## TiSiC2 (#186)
SevenNet-l3i5 (machine-learned potential) results
volume: 11.9 Å³/atom

## zirconium titanium silicide (ZrTiSi2) (#59)
DFT (PBE) results
lattice constant a: 3.698 Å
lattice constant b: 7.516 Å
lattice constant c: 4.808 Å
density: 4.853 g/cm³
mean distance to the nearest neighbour: 2.626 Å

## strontium zirconium tin oxide (Sr2ZrSnO6) (#38)
DFT (PBE) results
theoretical smallest direct gap: 3.101 eV

## platinum iron tin oxide (PtFeSn2O6) (#65)
PBE+U results
theoretical gap between filled and empty bands at the mesh's k-points, which can be wider than the band gap (0 if under 0.1 eV): 0.00 eV

## NaBaZrTaO6 (#216)
DFT-LDA results
lowest optical phonon at the zone centre (negative if imaginary): -70.90 cm⁻¹
mean electronic relative permittivity: 4.963
long-wavelength refractive index (mean over directions): 2.228
birefringence (extraordinary less ordinary index): 0.000

## yttrium scandium aluminum nitride (YScAlN3) (#44)
r2SCAN meta-GGA results
density: 4.830 g/cm³
mean distance to the nearest neighbour: 2.157 Å
lattice constant a: 3.152 Å
lattice constant b: 4.659 Å
lattice constant c: 9.499 Å
mean distance from the Al site to its 6 nearest neighbours: 2.194 Å

## SiGe (#164), (11-20) plane strained biaxially by +2.4%
GFN1-xTB (tight binding) results
lowest optical phonon at the zone centre (negative if imaginary): 72.61 cm⁻¹

## Si (Ia-3)
GFN1-xTB (tight binding) results
lowest optical phonon at the zone centre (negative if imaginary): 141.8 cm⁻¹

## CsCl-type AuY
DFT (PBE) results
bulk modulus: 85 GPa

## ZrSeS (#164)
PBE+D3(BJ) results
volume: 23.0 Å³/atom

## zirconium titanium oxide (ZrTiO4) (#12), (010) plane strained biaxially by +1.5%
PET-OMat-S (machine-learned potential) results
remark: without LO-TO splitting
top optical phonon: 807 cm-1
measured: unstrained ZrTiO4 (zirconium titanate, Zr/Ti disordered, Pbcn): highest zone-centre phonon 790 cm⁻¹ (powder, Raman spectroscopy)

## Ni2SeO (P4/mmm)
CHGNet 0.3.0 (machine-learned potential) results
remark: without LO-TO splitting
top optical phonon: 380 cm-1

## Rb2MnF4 (I4/mmm), +0.75% biaxial strain in the (001) plane
PET-OMat-S (machine-learned potential) results
volume: 18.8 Å³/atom

## tantalum niobium nitride (TaNbN2) (#156)
DFT (PBEsol) results
energy of formation: -0.92 eV/atom

## ErNi4Ag (F-43m)
r2SCAN meta-GGA results
remark: doubtful
net moment: 0.74 μB/atom

## SnSi2CGe2 (#156), uniaxial strain ε = -3% along [0001]
WC results
energy relative to the unstrained cell: 10.43 meV/atom
uniaxial stress, positive in tension: -5.694 GPa